DFT results

* NbSi3C4 in P3m1: GFN1-xTB (tight binding) V/N 12 Å3/atom
* Sn2MoTaS8 in Pmm2, orthorhombic, biaxially strained by +1% in the (010) plane: DFT (LDA) theoretical energy gap 0.0 eV
* WMoO4 in P-6m2: PBE+D3(BJ) V/N 11 Å3/atom
* InLiCs2I6 in P4/mmm, tetragonal: revPBE+D3(BJ) enthalpy of formation -1.4 eV/atom
* Pd2SrAs2 in P4/nmm, tetragonal: DFT-PBE average DOS within approximately ±0.2 eV of the Fermi level 0.485 states/eV per atom
* Mn5O8 in C2/m, monoclinic, biaxially strained by -1% in the (001) plane: DFT-PBEsol (remark: doubtful: this method may have relaxed the cell to another structure than the given one) longest Mn–neighbour distance in the first coordination sphere 2.065 Å, strain perpendicular to the (001) plane 0.782 %
* Fe13Er3C2 in P6/mmm, hexagonal: DFT-PBE enthalpy of formation -0.1 eV/atom
* Cd5SSe2Te2 in R3m, rhombohedral: PET-OMat-S (machine-learned potential) V/N 32 Å3/atom
* SnGeRhVTe6, free-standing 2D crystal, both in-plane lattice constants changed by +4.8%: DFT-r2SCAN maximum atom-resolved spin moment 1.943 Bohr magnetons
* GaCI in P-3m1: PET-OMAD-S (machine-learned potential) (remark: doubtful: it includes the strain energy of another functional's geometry) enthalpy of formation 0.3 eV/atom
* ScCs3Cl6 in Fm-3m, cubic: B3LYP theoretical lowest direct bandgap 5.993 eV
* Sn2ZrHfSe8, free-standing 2D crystal, uniaxial ΔL/L_0 = +1.2% along the in-plane direction orthogonal to a shortest lattice vector: DFT-PBEsol cell parameter a 7.459 Å, b 13.42 Å, average nearest-neighbor distance ⟨d_NN⟩ 2.673 Å, thickness t measured between outermost atomic centres 3.159 Å, shortest Se–neighbor distance in the first coordination shell 2.657 Å, longest Se–neighbour distance in the first coordination sphere 2.782 Å
* BaMgTe2O7 in Ama2, +1.5% uniaxial strain along [100]: PET-OMat-S (machine-learned potential) strain energy per atom 1.771 meV/atom, uniaxial stress (+ tensile, − compressive) 2.549 GPa
* open-framework Si (Si24) in Cmcm: DFT-PBEsol isotropic shear modulus μ (Hill approximation) 46.47 GPa, E_VRH 117.2 GPa, energy relative to the diamond cubic phase 93.40 meV/atom, ν (Hill average) 0.261, estimated Vickers hardness (empirical correlation) 7.017 GPa; vs experimental value: Si (Fd-3m): shear modulus = 68.1 GPa (Voigt average of single-crystal constants); Si (cubic, Fd-3m): Poisson's ratio = 0.28, Knoop hardness = 1150 kgf/mm² (298 K); Si (diamond, Fd-3m): Young's modulus = 160 GPa
* damiaoite (In2Pt): DFT-PBEsol volumetric mass density 10.89 g/cm3, average nearest-neighbor distance ⟨d_NN⟩ 2.761 Å, cell parameter a 6.375 Å, mean distance d_avg of the 4 nearest atoms from the In site 2.761 Å; vs experimental value: density = 10.94 g/cm³ (damiaoite, given as specific gravity), a = 6.36 Å (CaF2 type)
* Ge7C in P-43m, cubic: DFT-PBE ν (Hill average) 0.224, estimated Vickers hardness (empirical correlation) 7.271 GPa, longitudinal wave speed c_L in a polycrystal 5.103 km/s, v_t (polycrystal) 3.045 km/s, elastic-constant Debye temperature T_D 364.9 K
* GaIn2AsSb2 in C2, monoclinic: vdW-DF-cx V/N 25 Å3/atom
* 4H-SnS2: DFT (LDA) theoretical lowest direct bandgap 1.237 eV; vs experimental value: SnS2 (CdI2 type, P-3m1): smallest direct gap = 2.88 eV (single crystal, forbidden direct transitions, optical absorption)
* Zn2MgO3 in P3m1, trigonal, biaxially strained by +1.5% in the (0001) plane: vdW-DF-cx lowest q = 0 optical phonon frequency ν_opt (minus sign if imaginary) 80.12 1/cm
* Sb2O3 in P-42_1c, tetragonal: HSE06@PBE theoretical energy gap 2.8 eV; vs experimental value: Sb2O3 (senarmontite, Fd-3m): band gap = 4.2 eV
* TiZrSr2O6 in P4mm, tetragonal: DFT-PBE (remark: doubtful: it includes the strain energy of another functional's geometry) enthalpy of formation -3.2 eV/atom
* Ni3N in P6_322, hexagonal, (0001) plane strained biaxially by +2%, remaining dimensions unchanged: DFT-PBE average DOS within approximately ±0.2 eV of the Fermi level 0.633 states/eV per atom, strain energy per atom 9.783 meV/atom, mean biaxial stress (tension positive) 7.656 GPa
* ZrSi5N8 in R-3m, rhombohedral: DFT-PBE volumetric mass density 4.314 g/cm3, average nearest-neighbor distance ⟨d_NN⟩ 1.858 Å, cell parameter a 5.689 Å, lattice parameter c 14.16 Å, mean distance d_avg of the 6 nearest atoms from the Zr site 2.101 Å
* L12 SnPt3 in Pm-3m, cubic, biaxially strained by -0.75% in the (110) plane: DFT-PBE average DOS within approximately ±0.2 eV of the Fermi level 0.292 states/eV per atom, average band velocity magnitude at E_F 3.118 10⁵ m/s
* rhombohedral Sb in R-3m, at 0.5 GPa: SevenNet-l3i5 (machine-learned potential) lowest q = 0 optical phonon frequency ν_opt (minus sign if imaginary) 94.72 1/cm
* 33R-SiC in R3m, rhombohedral, -1% uniaxial deformation along [1-100]: PET-MAD-S 1.6+D3(BJ) (machine-learned potential) V/N 10 Å3/atom; vs experimental value: unstrained SiC (P3m1): volume = 10.34 Å³/atom (diffraction)
* GaAgPtLi in F-43m, cubic: optB88-vdW average DOS within approximately ±0.2 eV of the Fermi level 0.318 states/eV per atom, average band velocity magnitude at E_F 10.09 10⁵ m/s
* SnHfSr2O6 in I4/m, tetragonal, -1% uniaxial deformation along [110]: DFT-r2SCAN V/N 13 Å3/atom
* PdLi2O2 in Immm, orthorhombic, biaxially strained by +3% in the (100) plane: DFT (LDA) average high-frequency dielectric constant 5.313
* filled skutterudite Fe4CaSb12: RPBE maximum atom-resolved spin moment 0.665 Bohr magnetons
* Ga4AlNAs4 in I-4m2: r²SCAN+D3(BJ) average electron effective mass 0.08 m0
* Ru2CaPbO6 in I-42m, tetragonal, -3% strain along [100], no Poisson relaxation: DFT-PBE theoretical energy gap 0.0 eV